DFT results

## ferroelectric NaNO<sub>2</sub>, (010) surface plane, film thickness 13.6 Å
DFT (PBEsol) results
ionization energy: 6.19 eV

## GaAl<sub>2</sub>P<sub>2</sub>As (P3m1), (11-20) surface plane, film thickness 3.9 Å
PBE+D3(BJ) results
ionization energy: 5.94 eV

## PaBr<sub>4</sub> (I4<sub>1</sub>/amd), (101) surface plane, film thickness 5.9 Å
HSEsol results
ionization energy: 6.64 eV

## CsCl, (110) film, around 14 Å in thickness
DFT (PBE) results
ionization energy: 5.34 eV

## Zn<sub>3</sub>S<sub>2</sub>Se (Imm2), (010) surface plane, film thickness 17.3 Å
DFT (PBEsol) results
ionization energy: 5.76 eV

## HfS2 (P63/mmc), sheet, 2 layers
DFT-LDA results
ionization energy: 6.72 eV

## Zn<sub>3</sub>Cd<sub>2</sub>S<sub>5</sub> (R3m), (11-20) surface plane, film thickness 4.0 Å
rev-vdW-DF2 results
ionization energy: 6.29 eV

## Sc3InAlN5 (I4mm), (110) surface, 4.4 Å film
DFT-LDA results
ionization energy: 4.13 eV

## HgSe, (110) film, t ≈ 9 Å, outermost Se atoms replaced with S
DFT (PBEsol) results
ionization energy: 5.52 eV

## HgTe (P3221), (10-10) surface, 11.0 Å film
HSE06@PBE results
ionization energy: 5.49 eV
experiment: HgTe (F-43m): ionisation energy = 5.5 eV (photoelectric threshold)

## TiO<sub>2</sub>-II (Pbcn), (001) surface plane, film thickness 4.9 Å
DFT (PBEsol) results
ionization energy: 7.01 eV
experiment: TiO2 (P42/mnm): ionisation energy = 7.36 eV (single crystal, (001) face, photoelectron spectroscopy)

## ZnHgCdTe<sub>3</sub> (P3m1), (11-20) surface plane, film thickness 6.7 Å
HSEsol results
ionization energy: 5.64 eV